Calculated properties

Formula  Symmetry  Case  Method  Remark  Result  experiment
orthorhombic NiInSn  Ima2  -  r2SCAN meta-GGA  -  ΔE_f -0.10 eV atom⁻¹  -
tetragonal Ta3W2V  P4/mmm  -  SG4  without LO-TO splitting  highest Γ-point phonon frequency 240 cm^-1  -
orthorhombic Sr6PtAg  Amm2  -  AM05  doubtful: it includes the strain energy of another functional's geometry  ΔE_f -0.27 eV atom⁻¹  -
tetragonal SrPd2SiP  I4mm  -  SevenNet-0 (machine-learned potential)  -  ΔE_f -0.85 eV atom⁻¹  -
orthorhombic RbKSrCaSb2  Pmm2  -  optB88-vdW  -  mixing enthalpy with respect to P4mm RbKCa2Sb2 and P4mm RbKSr2Sb2 10.43 meV/atom  -
hexagonal NaAuTe  P6_3mc  -  PET-MAD-S 1.6 (machine-learned potential)  doubtful  minimum optical phonon frequency ω_min at the Γ point (imaginary modes negative) 22.58 cm^-1  -
tetragonal magnesium sulphide  P4_2/mnm  -  r²SCAN+D3(BJ)  -  volume 23.3 Å³ per atom  MgS (Fm-3m): volume 17.61 Å³/atom (diffraction)
NiAu2Zn  I-4m2  -  HSEsol  -  average DOS within approximately ±0.2 eV of the Fermi level 0.240 states/eV per atom; average band velocity magnitude at E_F 10.81 10⁵ m/s  -
tetragonal HfZrTa2Ge2  I4mm  uniaxial [110] strain of -0.5%  HSE06 hybrid DFT  -  average DOS within approximately ±0.2 eV of the Fermi level 0.328 states/eV per atom; E(ε) − E(0) 0.492 meV/atom; uniaxial stress σ (positive in tension) -1.710 GPa  -
hexagonal YNiCu  P-6m2  -  DFT (PBEsol)  -  volume 17.1 Å³ per atom  -
tetragonal Pt2RhAuZn2  I4/mmm  -  r2SCAN meta-GGA  -  ρ_calc 15.53 g/cm3; average nearest-neighbor distance ⟨d_NN⟩ 2.639 Å; unit-cell parameter a 4.086 Å; c-axis length 21.02 Å; average distance from Pt to its 12 nearest neighbors 2.752 Å; average distance from Rh to its 12 nearest neighbors 2.773 Å  -
orthorhombic LiRhF4  Cmmm  uniaxial [010] strain of +1.2%  SCAN  -  theoretical bandgap energy 1.86 eV  -
hexagonal TaInSe2  P-6m2  -  DFT (PBEsol)  -  ΔE_f -0.67 eV atom⁻¹  -
tetragonal Ge3Si2C  I-4m2  -  GFN1-xTB (tight binding)  -  theoretical bandgap energy 0.00 eV  -
tetragonal Li2Pd3Zn  P4/mmm  -  HSE06 hybrid DFT  -  C33 139.5 GPa; C44 56.97 GPa; Hill-averaged Poisson ratio 0.279; v_L (polycrystal) 4.343 km/s; aggregate shear-wave velocity V_S 2.405 km/s; elastic-constant Debye temperature T_D 335.1 K  -
rhombohedral Cd3Mg2S5  R3m  -  HSE06 hybrid DFT  -  theoretical E_g^dir 2.599 eV  -
zinc-blende SiGe  -  4.5 GPa  r2SCAN meta-GGA  -  Hill-averaged Poisson ratio 0.234; v_L (polycrystal) 6.844 km/s; aggregate shear-wave velocity V_S 4.036 km/s; elastic-constant Debye temperature T_D 488.0 K  -
Ti3N2O3  Cmcm  -  DFT (PBEsol)  -  theoretical bandgap energy 1.50 eV  -
cubic cobalt distannide  Fm-3m  (001) biaxial strain, ε = -1%  r2SCAN meta-GGA  -  minimum optical phonon frequency ω_min at the Γ point (imaginary modes negative) 143.8 cm^-1  -
monoclinic LiCdAlS3  Cm  -  HSE06 hybrid DFT  -  ΔE_f -1.19 eV atom⁻¹  -
monoclinic CdMg3ZnS2Te3  Cm  -  TASK  -  theoretical E_g^dir 2.806 eV  -
cristobalite-type germania  P4_12_12  -1.5% biaxial (100) strain at constant perpendicular cell length  DFT (PBEsol)  -  static ε_r 5.9  unstrained GeO2 (phase not stated): static permittivity 7.44 (in the basal plane, 298 K, infrared)
rhombohedral Sr2PtPd3  R-3m  -  DFT (PBEsol)  -  ΔE_f -0.68 eV atom⁻¹  -
Mg2CdZnO4  Cm  +1% biaxial strain in the (001) plane, other dimensions held  DFT (PBEsol)  -  E(ε) − E(0) 2.014 meV/atom; average in-plane stress (σ_xx + σ_yy)/2 (tensile > 0) 2.469 GPa  -
orthorhombic PbHgS2  Amm2  -  rev-vdW-DF2  -  average DOS within approximately ±0.2 eV of the Fermi level 0.412 states/eV per atom; average band velocity magnitude at E_F 3.652 10⁵ m/s  -
trigonal HfNb5C3N3  P3m1  -  r2SCAN meta-GGA  -  ΔE_f -1.00 eV atom⁻¹  -
orthorhombic La4O4TeS  Cmmm  (100) biaxial strain, ε = -0.8%  DFT (PBEsol)  without LO-TO splitting  highest Γ-point phonon frequency 541 cm^-1  -
orthorhombic tellurium dioxide  P2_12_12_1  -  PET-MAD-S 1.6 (machine-learned potential)  -  average lattice thermal conductivity at 300 K 2.418 W/m·K; isotropic average of the lattice thermal conductivity tensor at 300 K in the absence of isotopic disorder 2.428 W/m·K  TeO2 (paratellurite, P41212): thermal conductivity 3 W/(m K) (single crystal)
tetragonal MgZn3Zr4Rh4  I4mm  -  optB88-vdW  -  average DOS within approximately ±0.4 eV of the Fermi level 0.624 states/eV per atom  -
orthorhombic Hg3ZnSeTe3  Pmm2  (001) biaxial strain, ε = +0.8%  Stillinger-Weber (force field)  -  E(ε) − E(0) 0.715 meV/atom; average in-plane stress (σ_xx + σ_yy)/2 (tensile > 0) 0.461 GPa  -
rhombohedral Sc2GaP  R-3m  -  DFT (PBEsol)  -  room-temperature resistivity 33.5 micro-ohm cm  -
tetragonal Ti2Rh2AsP  P-4m2  -  DFT (PBEsol)  -  theoretical bandgap energy 0.81 eV  -